Formula & Space group & Case & Functional & Remark & Result & experiment \\
\hline
TaMoSe3Te & - & sheet & DFT (r2SCAN) & doubtful & work function φ 5.55 eV & - \\
ordered HfGe0.5Si0.5O4 & I-4, tetragonal & -1.2% (110) biaxial strain & DFT-PBEsol & - & ΔE vs. the undeformed cell 3.773 meV per atom; mean biaxial stress (tension positive) -4.761 GPa & - \\
wurtzite BN & - & - & DFT-PBE & - & lattice parameter a 2.554 Å; lattice constant c 4.224 Å; ρ 3.453 g cm⁻³; nearest-neighbor distance averaged over all atoms 1.567 Å; minimum distance from N to its nearest neighbors 1.567 Å; maximum first-shell bond length around nitrogen 1.583 Å & a = 2.55, c = 4.213 Å (w-BN, 298 K, X-ray structural analysis), density = 3.49 g/cm³ (w-BN, wurtzite-like) \\
RuCoAl2 & Fm-3m, cubic & - & DFT (r2SCAN) & - & Fermi velocity averaged over the Fermi surface 6.270 10⁵ m/s & - \\
BeTiCTe & I2_12_12_1, orthorhombic & - & DFT (r2SCAN) & - & V/N 18.1 A^3/atom & - \\
ZrTaNbN3 & Amm2, orthorhombic & - & DFT-PBEsol & - & V/N 10.8 A^3/atom & - \\
La6ZnInC2 & P4/mmm, tetragonal & in the La6CdInC2 lattice & AM05 & - & density of states within about 0.2 eV of the Fermi energy 1.019 states/eV per atom & - \\
CoNi3Si4 & R3, rhombohedral & -0.5% (0001) biaxial strain & DFT-PBEsol & - & lattice parameter a 6.260 Å; lattice constant c 7.686 Å; ρ 6.633 g cm⁻³; nearest-neighbor distance averaged over all atoms 2.326 Å; minimum distance from Ni to its nearest neighbors 2.332 Å; maximum first-shell bond length around nickel 2.744 Å & - \\
ordered Sn1.5Ge1.5N4 & C2, monoclinic & - & AM05 & - & calculated lowest direct bandgap 0.714 eV & - \\
As2AlN3 & R3, rhombohedral & - & PET-OMat-S (machine-learned potential) & - & V/N 13.6 A^3/atom & - \\
rock-salt SnP & Fm-3m, cubic & - & vdW-DF-C09 & - & density of states within about 0.2 eV of the Fermi energy 0.311 states/eV per atom; Fermi velocity averaged over the Fermi surface 14.31 10⁵ m/s & - \\
cubic PbZrO3 & Pm-3m & - & DFT (LDA) & - & electron band mass 0.26 m₀ & - \\
InBNAs & R3m, rhombohedral & in the GaBNAs lattice & PET-MAD-S 1.6 (machine-learned potential) & without LO-TO splitting & highest phonon wavenumber at q = 0 (without LO–TO splitting) 1075 cm-1 & - \\
PdTeSe & C2/m & -0.75% uniaxial strain along [010] & DFT-PBE & - & lattice parameter a 12.04 Å; b-axis length 3.924 Å; lattice constant c 6.882 Å; ρ 7.623 g cm⁻³; nearest-neighbor distance averaged over all atoms 2.609 Å; minimum distance from Pd to its nearest neighbors 2.568 Å & - \\
cubic LaAlO3 & Pm-3m, cubic & biaxially strained by +1% in the (001) plane, cell otherwise fixed & PET-OMat-S (machine-learned potential) & - & ΔE vs. the undeformed cell 2.989 meV per atom; mean biaxial stress (tension positive) 4.238 GPa & - \\
zinc-blende Si0.5Ge0.5 & F-43m, cubic & - & DFT-PBE & - & calculated E_gap 0.61 eV & Si0.5Ge0.5 (alloy, amorphous): optical gap = 1.43 eV (film, hydrogenated a-Si,Ge:H, about 50 at.% Ge, magnetron sputtered, Tauc plot) \\
SrCeNiO4 & I4mm, tetragonal & - & DFT-PBE & - & magnetic moment per atom 0.14 Bohr magnetons per atom & - \\
Ca2BiNbO6 & P4/mmm, tetragonal & - & DFT-PBE & - & V/N 15.2 A^3/atom & - \\
rutile GeO2 & P42/mnm & - & DFT-PBEsol & - & C33 533.4 GPa; C44 142.2 GPa; Poisson's ratio ν_H in the Hill approximation 0.257; longitudinal wave velocity of the polycrystalline aggregate 8.152 km s⁻¹; v_t (polycrystal) 4.659 km s⁻¹; θ_D from elastic constants 729.7 K & C33 = 599.4 GPa (single crystal, ultrasonics), C44 = 161.5 GPa (rutile structure, 298 K), Poisson's ratio = 0.26 (tetragonal), longitudinal speed of sound = 8.56 km/s (rutile, 293 K, Hill average of single-crystal elastic constants, ultrasonic pulse), transverse speed of sound = 4.85 km/s (rutile, polycrystal), Debye temperature = 773.3 K (rutile, 293 K, from elastic constants, Hill average of single-crystal elastic constants, ultrasonic pulse) \\
ordered AlP0.75Sb0.25 & R3m, rhombohedral & - & DFT-PBEsol & - & formation energy -0.40 eV per atom & - \\
chalcopyrite CuInTe2 & - & - & PET-MAD-S 1.6 (machine-learned potential) & - & V/N 30.3 A^3/atom & volume = 29.33 Å³/atom (diffraction) \\
In3AlB2P6 & Cm & at 2.5 GPa & PBEsol0 & - & calculated lowest direct bandgap 1.304 eV & - \\
CdSiS3 & - & two-dimensional structure & DFT-PBE & - & density of states within about 0.2 eV of the Fermi energy 0.327 states/eV per atom & - \\
Sn3S4Se2 & P3m1, trigonal & +3.6% (0001) biaxial strain & PBE+D3(BJ) & - & ΔE vs. the undeformed cell 22.44 meV per atom; mean biaxial stress (tension positive) 4.112 GPa & - \\